## Sc3Zn2Cd (P4/mmm)
SevenNet-0 (machine-learned potential) results
elastic stiffness c44: 19.55 GPa
Poisson's ratio ν_H in the Hill approximation: 0.405
aggregate compressional wave velocity V_P: 4.092 km s⁻¹
polycrystalline shear wave velocity: 1.635 km s⁻¹
Debye temperature Θ_D from the average sound velocity: 203.1 K

## ZrNiCuAl (P63mc)
PET-OMat-S (machine-learned potential) results
elastic stiffness c44: 57.34 GPa
Poisson's ratio ν_H in the Hill approximation: 0.303
aggregate compressional wave velocity V_P: 5.703 km s⁻¹
polycrystalline shear wave velocity: 3.029 km s⁻¹
Debye temperature Θ_D from the average sound velocity: 408.0 K

## WC-type VN
PET-OMAD-S (machine-learned potential) results
elastic stiffness c44: 247.0 GPa
maximum phonon frequency at Γ (simulation cell): 673.4 cm^-1
Poisson's ratio ν_H in the Hill approximation: 0.173
aggregate compressional wave velocity V_P: 10.04 km s⁻¹
polycrystalline shear wave velocity: 6.312 km s⁻¹
Debye temperature Θ_D from the average sound velocity: 1021 K
lab value: VN (Fm-3m): Poisson's ratio = 0.256 (film, VRH average of measured elastic constants); VN (NaCl type, Fm-3m): Debye temperature = 527 K (298 K, diffraction, X-ray Debye-Waller factors)

## In2PAs (R-3m)
GFN1-xTB (tight binding) results
elastic stiffness c44: 18.29 GPa
Poisson's ratio ν_H in the Hill approximation: 0.349
theoretical Vickers hardness (H_v, empirical model): 2.515 GPa
aggregate compressional wave velocity V_P: 3.805 km s⁻¹
polycrystalline shear wave velocity: 1.831 km s⁻¹
Debye temperature Θ_D from the average sound velocity: 201.7 K

## Fe4Ag5 (I4/mmm)
MACE-MPA-0 (machine-learned potential) results
elastic stiffness c44: 56.20 GPa
Poisson's ratio ν_H in the Hill approximation: 0.356
aggregate compressional wave velocity V_P: 3.829 km s⁻¹
polycrystalline shear wave velocity: 1.812 km s⁻¹
Debye temperature Θ_D from the average sound velocity: 242.8 K

## Ni2As (Fm-3m)
AM05 results
elastic stiffness c44: 60.68 GPa
Poisson's ratio ν_H in the Hill approximation: 0.433

## WSiGe (P3212)
DFT (PBEsol) results
elastic stiffness c44: 121.9 GPa
Poisson's ratio ν_H in the Hill approximation: 0.243
aggregate compressional wave velocity V_P: 5.871 km s⁻¹
polycrystalline shear wave velocity: 3.418 km s⁻¹
Debye temperature Θ_D from the average sound velocity: 467.4 K

## Ag2CdI4 (P-42m)
PET-MAD-S 1.6 (machine-learned potential) results
elastic stiffness c44: 8.39 GPa
Poisson's ratio ν_H in the Hill approximation: 0.360
aggregate compressional wave velocity V_P: 2.067 km s⁻¹
polycrystalline shear wave velocity: 0.967 km s⁻¹
Debye temperature Θ_D from the average sound velocity: 96.29 K

## NbRuIr2 (P4/mmm)
PET-MAD-S 1.6 (machine-learned potential) results
elastic stiffness c44: 208.8 GPa
Poisson's ratio ν_H in the Hill approximation: 0.241
aggregate compressional wave velocity V_P: 5.457 km s⁻¹
polycrystalline shear wave velocity: 3.189 km s⁻¹
Debye temperature Θ_D from the average sound velocity: 429.5 K

## Ga2AlPAs2 (I-4m2)
PET-MAD-S 1.6 (machine-learned potential) results
elastic stiffness c44: 54.62 GPa
Poisson's ratio ν_H in the Hill approximation: 0.246
theoretical Vickers hardness (H_v, empirical model): 6.428 GPa
aggregate compressional wave velocity V_P: 5.371 km s⁻¹
polycrystalline shear wave velocity: 3.119 km s⁻¹
Debye temperature Θ_D from the average sound velocity: 367.9 K

## gamma-TiAl (P4/mmm)
PET-OMAD-S (machine-learned potential) results
elastic stiffness c44: 109.6 GPa
Poisson's ratio ν_H in the Hill approximation: 0.255
aggregate compressional wave velocity V_P: 6.952 km s⁻¹
polycrystalline shear wave velocity: 3.987 km s⁻¹
Debye temperature Θ_D from the average sound velocity: 525.7 K
lab value: TiAl (γ, P4/mmm): Poisson's ratio = 0.238

## ZrInAl2 (I-4m2)
MACE-MPA-0 (machine-learned potential) results
elastic stiffness c44: 69.44 GPa
Poisson's ratio ν_H in the Hill approximation: 0.202
aggregate compressional wave velocity V_P: 5.820 km s⁻¹
polycrystalline shear wave velocity: 3.558 km s⁻¹
Debye temperature Θ_D from the average sound velocity: 439.0 K

## MgCaGe2P4 (I-4)
PET-OMat-S (machine-learned potential) results
remark: doubtful: the cell is unstable against strain in DFT
elastic stiffness c44: 27.18 GPa
Poisson's ratio ν_H in the Hill approximation: 0.320
aggregate compressional wave velocity V_P: 4.954 km s⁻¹
polycrystalline shear wave velocity: 2.549 km s⁻¹
Debye temperature Θ_D from the average sound velocity: 297.9 K

## CuAg8 (I4/mmm)
EAM (force field) results
elastic stiffness c44: 51.58 GPa
Poisson's ratio ν_H in the Hill approximation: 0.361
aggregate compressional wave velocity V_P: 3.907 km s⁻¹
polycrystalline shear wave velocity: 1.821 km s⁻¹
Debye temperature Θ_D from the average sound velocity: 239.2 K

## YRhTe (F-43m)
DFT (PBEsol) results
elastic stiffness c44: 47.83 GPa
Poisson's ratio ν_H in the Hill approximation: 0.301
aggregate compressional wave velocity V_P: 4.727 km s⁻¹
polycrystalline shear wave velocity: 2.524 km s⁻¹
Debye temperature Θ_D from the average sound velocity: 298.1 K

## TaZnNi (P63/mmc)
PET-OMat-S (machine-learned potential) results
elastic stiffness c44: 54.88 GPa
Poisson's ratio ν_H in the Hill approximation: 0.348
aggregate compressional wave velocity V_P: 4.630 km s⁻¹
polycrystalline shear wave velocity: 2.233 km s⁻¹
Debye temperature Θ_D from the average sound velocity: 308.6 K